DFT results

NaCoS2 (I-42d) by PBE => ΔEf -0.58 eV atom⁻¹
V(OH)3 (Cc) by r2SCAN+U+rVV10 => net magnetic moment μ 0.29 μB per atom
LiBeSb (P6_3mc) by r²SCAN => V/N 17.0 A^3/atom; vs lab value: volume = 16.78 Å³/atom (diffraction)
γ-phosphorus(V) nitride (Imm2) by r²SCAN => V/N 9.4 A^3/atom; vs lab value: volume = 9.25 Å³/atom (diffraction)
BaCrRuH6 (Cc), transition: Néel by r2SCAN linear response => Weiss temperature from linear-response exchange parameters -160 K, magnon bandwidth from linear-response theory 20 meV, magnon velocity vm calculated by the linear-response method 12.0 km/s
Cs3AuPb4 (Pmmn) by HSE06 => calculated band-gap energy 0.82 eV
MoGa4 (F-43m) by r²SCAN => ΔEf -0.01 eV atom⁻¹
CrCl3 (C2/m) by r2SCAN+U (remark: the magnetic order is undecided) => net magnetic moment μ 0.75 μB per atom; vs lab value: CrCl3 (rhombohedral low-temperature phase, R-3): saturation moment per atom = 0.75 μB (in a saturating field, 2 K, magnetization)
GdCo3NiB4 (Pmn2_1) by r²SCAN => bulk elastic modulus 223 GPa
Fe2Os (P-3m1) by r²SCAN => mass per unit volume 13.21 g cm⁻³, energy relative to competing phases 86 meV per atom, cohesive energy (E_coh) 5.73 eV atom⁻¹, density of states at the Fermi energy 0.52 per eV per atom
Ca2PbCl6 (P-62m) by a fit to the RPA's screening (on r2SCAN's bands) => range-separation parameter 1.30 Å⁻¹
NaMoO3 (R-3) by r²SCAN => ΔEf -2.08 eV atom⁻¹
Ni(OH)3 (nickel trihydroxide) (R3c) by r2SCAN+U+rVV10 => maximum atomic magnetic moment μ_max 1.14 Bohr magnetons, Js 0.24 T, abs(P(EF)) 100 %
Be2SeS (P-4m2) by diffusion Monte Carlo on cohesion (with LDA's fixed nodes, against r2SCAN) => diffusion Monte Carlo correction to the cohesive energy -0.17 eV atom⁻¹
Sr3Al2W2O12 (P-4m2) by HSE06 => calculated direct band gap 4.01 eV
NaCa3Ag2As3 (Amm2) by PBE => calculated band-gap energy 0.00 eV
LaAgAl2 (Cmcm) by r²SCAN => ΔEf -0.42 eV atom⁻¹
RbCdIn2P3 (P3m1) by r²SCAN => net magnetic moment μ 0.00 μB per atom
Ba4BeHgAs4 (C2/m) by r2SCAN+rVV10 => V/N 34.3 A^3/atom
DyAgSe2 (P2_12_12_1) by r²SCAN => ΔEf -1.42 eV atom⁻¹
PaCI (P4/nmm) by HSE06 with spin-orbit coupling => HSE06+SOC band gap indirectness (E_dir − Eg) 0.09 eV
Cs2SnI2Br4 (I4/mmm) by r²SCAN => high-frequency dielectric constant ε∞ (r2SCAN) 3.73
Gd3Ni3IrGa2 (Imma) by r²SCAN => V/N 17.0 A^3/atom
Rb8Mn4F19 (P4mm) by r2SCAN+U => maximum atomic magnetic moment μ_max 4.17 Bohr magnetons, Js 0.14 T, energy advantage of parallel spin alignment over the best alternative arrangement -40 meV per magnetic atom